Computed values

AgLi2F3 in P-3m1, trigonal by DFT-HSE06 -> calculated smallest direct gap 4.292 eV, hole mass (harmonic mean over directions) 2.785 m_e, median energy of the optical transitions 13.38 eV
scheelite WSrO4, [110] axis strained uniaxially by +3% by DFT-PBEsol (remark: doubtful) -> hole mass (harmonic mean over directions) 2.318 m_e
orthorhombic PdGe by BEEF-vdW -> calculated band gap 0.00 eV
SnBa2Te5 in Cm, monoclinic by DFT-r2SCAN -> formation energy -1.07 eV/atom
Al5AgW2Nb in C2, monoclinic, (100)-plane biaxial strain: -0.5% by WC -> density of states within about 0.2 eV of the Fermi level 0.549 states/eV per atom
Al7Rh in P-6m2, hexagonal, 10 GPa by DFT-r2SCAN -> volume 14.9 Å³/atom
Pd5Ag3 in C2/m, monoclinic, ordered, space group C2/m, 46% unlike pairs by MACE-MPA-0 (machine-learned potential) -> volume 16.3 Å³/atom
CdSe in P63/mmc, hexagonal by rev-vdW-DF2+SOC (remark: doubtful: the gap is so narrow that the bands may be crossed or inverted) -> calculated band gap 0.04 eV [expt.: CdSe (phase not stated): band gap 1.74 eV (direct, approximate)]
Al8Ru2Ni3Rh3 in P4/mmm, tetragonal, ordered, space group P4/mmm, 67% unlike pairs by DFT (LDA) -> density of states within about 0.4 eV of the Fermi level 0.380 states/eV per atom
Cu6NAsBi2 in Fm-3m, cubic by DFT-r2SCAN -> formation energy 0.38 eV/atom
tetragonal CoBaS2 in P4/nmm, tetragonal by DFT-r2SCAN -> volume 22.5 Å³/atom [expt.: volume 23.32 Å³/atom (diffraction)]
Hf2VS5Te in P3m1, on the lattice of Hf2TaS5Te by DFT-r2SCAN -> density of states within about 0.2 eV of the Fermi level 0.319 states/eV per atom, spin polarisation near the Fermi level 77.72 %, largest spin moment on one atom 1.405 μB
ordered Al0.625Ga0.375P0.5As0.5 in Cm, monoclinic by DFT-HSE06 -> calculated smallest direct gap 1.089 eV
BiInHg2Sr in C2/m, monoclinic, (010)-plane biaxial strain: -1% by vdW-DF -> energy relative to the unstrained cell 0.924 meV/atom, mean in-plane stress, positive in tension -0.522 GPa
PdO2F in C2221, orthorhombic, same cell size and shape as NiO2F by HSE03+SOC -> calculated band gap 0.00 eV
Al5Cu3NiPt in P4mm, tetragonal by r2SCAN-L -> density of states within about 0.2 eV of the Fermi level 0.230 states/eV per atom
ordered In0.6Al0.4P0.2Sb0.8 in Cm, monoclinic, [010], [001] shear strain component = +3% by DFT-HSE06 -> calculated smallest direct gap 0.809 eV, energy relative to the unstrained cell 2.207 meV/atom, shear stress 0.776 GPa
C3H6N8O in P21/c, monoclinic by rVV10 -> lowest optical phonon at the zone centre (negative if imaginary) 50.80 cm⁻¹
Nb2Mo2Cr6CoNi in P2/m by r2SCAN+rVV10 -> calculated band gap 0.00 eV
InBi2S4I in C2/m, monoclinic, (001) in-plane biaxial strain of +3%, no out-of-plane cell relaxation by DFT-PBEsol -> hole mass (harmonic mean over directions) 0.822 m_e, energy relative to the unstrained cell 13.11 meV/atom, mean in-plane stress, positive in tension 2.514 GPa
SnMnAgTlCl6 in R3, rhombohedral, same cell size and shape as TlAgMnSnBr6 by DFT-HSE06 -> largest spin moment on one atom 4.593 μB, median energy of the optical transitions 7.777 eV
AmO2 in I41/amd by WC -> magnetic moment 1.67 μB/atom
TaCo4Ti5 in P4/mmm by SevenNet-0 (machine-learned potential) (remark: doubtful: it relaxed to a cell whose proportions differ from the given one's by over 8%) -> bulk modulus 181 GPa
AlPd4U in F-43m, cubic by MACE-MPA-0 (machine-learned potential) -> lowest optical phonon at the zone centre (negative if imaginary) -75.88 cm⁻¹